Calculated properties

PtH4 (I41md) (-1% biaxial strain in the (001) plane) was studied in PET-OMAD-S (machine-learned potential), where its mean atomic volume equals 8 Å3/atom.

CsCl-type LiHg (Pm-3m) was studied in GGA-PBEsol (remark: doubtful), where its mean atomic volume equals 18 Å3/atom. Measurements on it find a volume of 17.76 Å³/atom (diffraction).

Within GGA-PBEsol, In3AlB2N6 (Cm) (at 2.5 GPa) is found to have a mean atomic volume of 11 Å3/atom.

Within GGA-PBEsol, SnGeSi2O8 (Immm) is found to have a mean atomic volume of 9 Å3/atom.

Within rev-vdW-DF2, Mo2SeTe3 (P3m1) (biaxially strained by -0.75% in the (0001) plane) is found to have a mean atomic volume of 24 Å3/atom.

Within GGA-PBE, D019 SnFe3 (ferromagnetic (0001) planes stacked antiferromagnetically) is found to have a mean atomic volume of 14 Å3/atom. Measurements on SnFe3 (P63/mmc) find a volume of 13.98 Å³/atom (diffraction).

NaCl-type sodium bromide (under an applied pressure of 3 GPa) was studied in CHGNet 0.3.0+D3(BJ) (machine-learned potential), where its mean atomic volume equals 23 Å3/atom. Experimentally, NaBr (Fm-3m) at ambient pressure has a volume of 26.64 Å³/atom (diffraction).

AgBa2Sb (Fm-3m) (biaxially strained by +3% in the (001) plane) was studied in PBE+D3 (remark: doubtful), where its mean atomic volume equals 35 Å3/atom.

NiAs-type MoN (P63/mmc) (-4.5% uniaxial strain along [0001]) was studied in LDA, where its mean atomic volume equals 9 Å3/atom. Experiment gives unstrained MoN (P63mc) a volume of 10.01 Å³/atom (diffraction).

Within GGA-PBE, β-brass (ZnCu) (Pm-3m) is found to have a mean atomic volume of 13 Å3/atom. Measurements on it find a volume of 12.77 Å³/atom (diffraction).

MgAlInO4 (R3m) was studied in SevenNet-0 (machine-learned potential), where its mean atomic volume equals 12 Å3/atom.

Within GGA-PBEsol, wurtzite InP (P63mc) is found to have a mean atomic volume of 25 Å3/atom. As measured, InP (F-43m) has a volume of 25.27 Å³/atom (diffraction).

Within GGA-PBEsol, PbIn2P2 (Cmcm) (+0.8% [100] uniaxial strain) is found to have a mean atomic volume of 24 Å3/atom.

Within GGA-PBE, WZn3S6 (Fm-3m) is found to have a mean atomic volume of 21 Å3/atom.

Within GGA-PBEsol, Rh3Ru7 (P3m1) is found to have a mean atomic volume of 13 Å3/atom.

Hg4SeTe2S (Pm) (Pm site ordering, fraction of unlike pairs = 62%) was studied in GGA-PBEsol, where its mean atomic volume equals 31 Å3/atom.